Computed values

LDA gives orthorhombic CoNiSi2(110) surface (Pmm2, no. 25) (8.7 Å thin film) (remark: doubtful: it includes the strain energy of another functional's geometry) a γ_surf of 1.6 J/m2.

PBEsol gives trigonal CuNiSb2(10-10) surface (P-3m1, no. 164) (14.0 Å thin film) a work function of 4.5 eV.

PBE0@PBE predicts that monoclinic HfO4Sn(001) surface (P21/c, no. 14) (8.1 Å thin film) has a theoretical minimum vertical band gap of 4.634 eV.

HSE06 predicts that GaAl2PAs2 (P3m1) (under +1.5% of biaxial strain in the (0001) plane (on the ordered crystal's own axes)) has a theoretical widest gap in the density of states around E_F of 1.703 eV and a theoretical HOMO-LUMO energy gap ΔE_HL of 1.703 eV.

LDA predicts that ScTaFeCo (P4mm) has a DOS within ~0.2 eV of E_F of 0.901 states/eV per atom, a ⟨v_F⟩ of 2.626 10⁵ m/s, a DOS spin polarization near E_F of 12.81 % and a maximum local spin moment of 0.438 μB.

PBEsol predicts that ClKO3 phase II (R3m, no. 160) has a theoretical minimum vertical band gap of 5.001 eV. When ClKO3 (P21/m) is measured, the band gap is 8.0 eV (reflection and photoemission yield spectra).

MACE-MPA-0 (machine-learned potential) gives orthorhombic GePdPtSi(100) surface (Pmn21, no. 31) (5.4 Å thin film) a γ_surf of 1.2 J/m2.

PBEsol gives tetragonal GeN4Si2 (I-42d, no. 122) a static relative permittivity of 10.

vdW-DF2 gives trigonal Ga2NP(11-20) surface (P3m1, no. 156) (7.1 Å thin film) an EA of 4.6 eV.

HSE06@PBE predicts that wurtzite OZn(10-10) surface (5.6 Å thin film) has an EA of 4.4 eV. In experiments on the (10-10) surface of OZn (P63mc), the electron affinity is 4.6 eV (single crystal, (10-10) face, sputtered and annealed, extrapolated to time zero after annealing, ARUPS).

LDA predicts that a freestanding sheet of monoclinic ordered WS1.5Se0.5 (P2/m, no. 10) (1 layer thick) (remark: doubtful) has an ionization potential of 6.0 eV.

PBE predicts that monoclinic CaCH2O3Cl (C2/m, no. 12) has a theoretical widest gap in the density of states around E_F of 3.525 eV and a theoretical HOMO-LUMO energy gap ΔE_HL of 3.525 eV.

PBE gives tetragonal Cl2MgNa4Te2 (I4/mmm, no. 139) an electron effective mass of 0.34 mₑ.

PBE0@PBE predicts that 4H-CSi(10-10) surface (10.7-Å-thick slab passivated with hydrogen) has a theoretical energy gap of 4.2 eV. In the lab, bulk CSi (4H, P63mc) shows a band gap of 3.23 eV (indirect).

r2SCAN predicts that the (101) surface of β-BaZn2As2 (I4/mmm) (3.9 Å film) has an ionization potential of 4.1 eV.

PBEsol predicts that a freestanding sheet of GeS2SnTe2 has a DOS within ~0.4 eV of E_F of 0.466 states/eV per atom.

LDA gives orthorhombic PdSi2Ti (Pmn21, no. 31) a DOS within ~0.2 eV of E_F of 0.425 states/eV per atom.

PBE gives a N-on-C substitution (N_{C}) (next to 1 Si) in trigonal C3Pt2Si3Sn2 (P3m1, no. 156) (1-in-12 replacement) a DOS within ~0.4 eV of E_F of 0.229 states/eV per atom.

PET-OMat-S (machine-learned potential) gives the neutral Se vacancy (V_{Se}) (site 3 of 3) in trigonal ordered WSe1.5Te0.5 (P3m1, no. 156) (pure-element reservoirs, 24-atom supercell) (remark: doubtful: it includes the strain energy of another functional's geometry) a defect formation energy of 3.2 eV.

r2SCAN predicts that rhombohedral ordered HgS0.2Se0.8(11-20) surface (R3m, no. 160) (6.5 Å thin film) (remark: doubtful: it includes the strain energy of another functional's geometry) has a γ_surf of 0.2 J/m2.

HSE03 predicts that a freestanding sheet of monoclinic S4SnZr (P2/m, no. 10) (4L) has a theoretical energy gap of 0.6 eV.

r2SCAN gives orthorhombic ordered Cs0.5Rb0.5O(100) surface (Imm2, no. 44) (6.3 Å thin film) an EA of 0.9 eV.

PBE+D3 gives tetragonal AlAs4Ga4P(100) surface (I-4m2, no. 119) (6.0 Å thin film) an ionization potential of 5.0 eV.

HSE06 gives Pb3Se2Te (C2/m) a theoretical widest gap in the density of states around E_F of 0.886 eV and a theoretical HOMO-LUMO energy gap ΔE_HL of 0.886 eV.

PBEsol gives tetragonal In2MoO6(001) surface (P42/mnm, no. 136) (9.6 Å thin film) an ionization potential of 4.7 eV.

rSCAN gives monoclinic AlGaO3 (Pm, no. 6) (remark: doubtful: it includes the strain energy of another functional's geometry) a ΔE_f of -2.6 eV per atom.

PBE predicts that a sheet of MoWS4 has an EA of 4.0 eV.

r²SCAN+D3(BJ) gives a freestanding sheet of tetragonal CuO2Sn (P4mm, no. 99) (1 layer thick) a ΔE_f of -0.8 eV per atom.

PBE gives hexagonal GeO2(0001) surface (19.0 Å thin film) an ionization potential of 8.4 eV.

PBEsol predicts that tetragonal ordered PbS0.5Se0.5 (P4/nmm, no. 129) has a unit cell dimension a of 4.245 Å, a length of lattice vector c of 12.03 Å, a crystallographic density D_x of 8.047 g/cm3, an average nearest-neighbor distance of 2.956 Å and a minimum nearest-neighbour distance of 2.923 Å.

LDA gives CuPt-ordered In0.5Ga0.5Sb (R3m, no. 160) a unit cell dimension a of 4.409 Å and a length of lattice vector c of 21.65 Å.

PBE gives rhombohedral AgCuLi4Sb2(11-20) surface (R3m, no. 160) (9.2 Å thin film) a γ_surf of 0.4 J/m2.